According to PET-MAD-S 1.6 (machine-learned potential), NbTi3N4 (space group P4/mmm) has an isotropic shear modulus μ (Hill approximation) of 128.4 GPa, a Young's modulus (Voigt–Reuss–Hill average) of 331.5 GPa, an elastic stiffness c11 of 432.4 GPa, an elastic stiffness c12 of 244.4 GPa, an elastic stiffness c13 of 112.5 GPa and an elastic stiffness c33 of 576.0 GPa.
At the GGA-PBEsol level, ordered Mg₀.₅Zn₀.₅O (space group #166) (+3% biaxial strain in the (0001) plane) shows an isotropic shear modulus μ (Hill approximation) of 70.16 GPa, a Young's modulus (Voigt–Reuss–Hill average) of 181.1 GPa, an elastic stiffness c11 of 261.9 GPa, an elastic stiffness c12 of 85.40 GPa and an elastic stiffness c13 of 82.67 GPa.
At the PET-OMAD-S (machine-learned potential) level, Ta₂NbN₃ (space group #187) shows an isotropic shear modulus μ (Hill approximation) of 196.0 GPa, a Young's modulus (Voigt–Reuss–Hill average) of 485.4 GPa, an elastic stiffness c11 of 548.8 GPa, an elastic stiffness c12 of 178.7 GPa, an elastic stiffness c13 of 159.6 GPa and an elastic stiffness c33 of 699.9 GPa.
At the SevenNet-0 (machine-learned potential) level, zinc-blende GaN (space group #216) shows an isotropic shear modulus μ (Hill approximation) of 85.05 GPa, a Young's modulus (Voigt–Reuss–Hill average) of 221.0 GPa, an elastic stiffness c11 of 248.1 GPa, an elastic stiffness c12 of 151.1 GPa, an elastic stiffness c44 of 123.8 GPa and a Poisson's ratio (Hill) of 0.299. In the lab, it shows a C11 of 285 GPa (4.7 K, picosecond acoustics). In the lab, GaN (F-43m) shows a Young's modulus of 293 GPa (film, Berkovich nanoindentation), a C12 of 149 GPa (film, 515 nm, 295 K, surface Brillouin scattering) and a C44 of 157.7 GPa (film, 515 nm, 295 K, surface Brillouin scattering). In the lab, GaN (P63mc) shows a shear modulus of 120 GPa (isotropic average). In the lab, GaN (wurtzite, P63mc) shows a Poisson's ratio of 0.23.
At the PET-OMAD-S (machine-learned potential) level, rock-salt PbSe shows an isotropic shear modulus μ (Hill approximation) of 21.63 GPa, a Young's modulus (Voigt–Reuss–Hill average) of 56.38 GPa, an elastic stiffness c11 of 123.7 GPa, an elastic stiffness c12 of 9.79 GPa, an elastic stiffness c44 of 9.78 GPa and a highest phonon frequency at q = 0 for the cell used in the calculation of 74.36 cm⁻¹. Measurements on it find a shear modulus of 26.2 GPa (isotropic average of measured elastic constants), a Young's modulus of 64.3 GPa (polycrystal, PECS sintered, resonant ultrasound spectroscopy), a C11 of 123.7 GPa (rock salt, 298 K), a C12 of 19.7 GPa (rock salt, 77.4 K) and a C44 of 16 GPa (cubic).
According to GGA-PBEsol, antifluorite Mg₂Si (+3% uniaxial strain along [111]) has an isotropic shear modulus μ (Hill approximation) of 44.55 GPa, a Young's modulus (Voigt–Reuss–Hill average) of 103.8 GPa, a total energy per atom referenced to zero strain of 6.049 meV/atom, an applied uniaxial stress (σ > 0 for tension) of 2.989 GPa, a Poisson's ratio (Hill) of 0.165 and a polycrystalline longitudinal elastic wave velocity vl of 7.498 km s⁻¹. In the lab, unstrained Mg2Si (Fm-3m) shows a shear modulus of 47.6 GPa (Voigt average from measured stiffnesses) and a Poisson's ratio of 0.18. In the lab, unstrained Mg2Si (antifluorite, Fm-3m) shows a Young's modulus of 120 GPa.
At the GGA-PBEsol level, NaYSe₂ (space group #166) shows an isotropic shear modulus μ (Hill approximation) of 26.55 GPa, a Young's modulus (Voigt–Reuss–Hill average) of 65.65 GPa, an elastic stiffness c11 of 92.02 GPa, an elastic stiffness c12 of 24.37 GPa and an elastic stiffness c13 of 22.75 GPa.
According to PET-OMAD-S (machine-learned potential), ordered ZnTe₀.₅Se₀.₅ (space group #115) has an isotropic shear modulus μ (Hill approximation) of 25.43 GPa, a Young's modulus (Voigt–Reuss–Hill average) of 66.09 GPa, a highest phonon frequency at q = 0 for the cell used in the calculation of 197.1 cm⁻¹, a ΔE_mix vs. F4̄3m ZnSe and F4̄3m ZnTe of 22.33 meV/atom, a Poisson's ratio (Hill) of 0.300 and a polycrystalline longitudinal elastic wave velocity vl of 3.994 km s⁻¹.